{"formula": "In₃Al₃AsSb₅", "sg": "Pm, monoclinic", "xc": "PET-OMAD-S (machine-learned potential)", "remark": "without LO-TO splitting", "ω_max(Γ) [1/cm]": 325}
{"formula": "zinc-blende InSb", "sg": "F-43m", "case": "-1% biaxial strain in the (111) plane", "xc": "PBE+D4", "remark": "without LO-TO splitting", "ω_max(Γ) [1/cm]": 179, "lab value": "unstrained InSb (F-43m): highest zone-centre phonon 184.8 cm⁻¹"}
{"formula": "cubic ZrO₂", "case": "under 12 GPa", "xc": "PET-OMAD-S (machine-learned potential)", "remark": "without LO-TO splitting", "ω_max(Γ) [1/cm]": 601, "lab value": "ZrO2 (monoclinic, P21/c) at ambient pressure: highest zone-centre phonon 753 cm⁻¹ (powder, Raman spectroscopy)"}
{"formula": "Al₃PAsSb", "sg": "P3m1, trigonal", "case": "under 4 GPa", "xc": "GGA-PBE", "remark": "without LO-TO splitting", "ω_max(Γ) [1/cm]": 431}
{"formula": "AuAgBr2", "sg": "R3m", "xc": "GGA-PBEsol", "remark": "without LO-TO splitting", "ω_max(Γ) [1/cm]": 132}
{"formula": "ZrTiN2", "sg": "P4/mmm", "case": "at 3 GPa", "xc": "PET-OMAD-S (machine-learned potential)", "remark": "without LO-TO splitting", "ω_max(Γ) [1/cm]": 590}
{"formula": "Fe2CoPt", "sg": "P-6m2", "xc": "EAM (force field)", "remark": "without LO-TO splitting", "ω_max(Γ) [1/cm]": 299}
{"formula": "Al5PAs4", "sg": "R3m", "case": "-0.5% biaxial strain in the (0001) plane", "xc": "GGA-PBEsol", "remark": "without LO-TO splitting", "ω_max(Γ) [1/cm]": 436}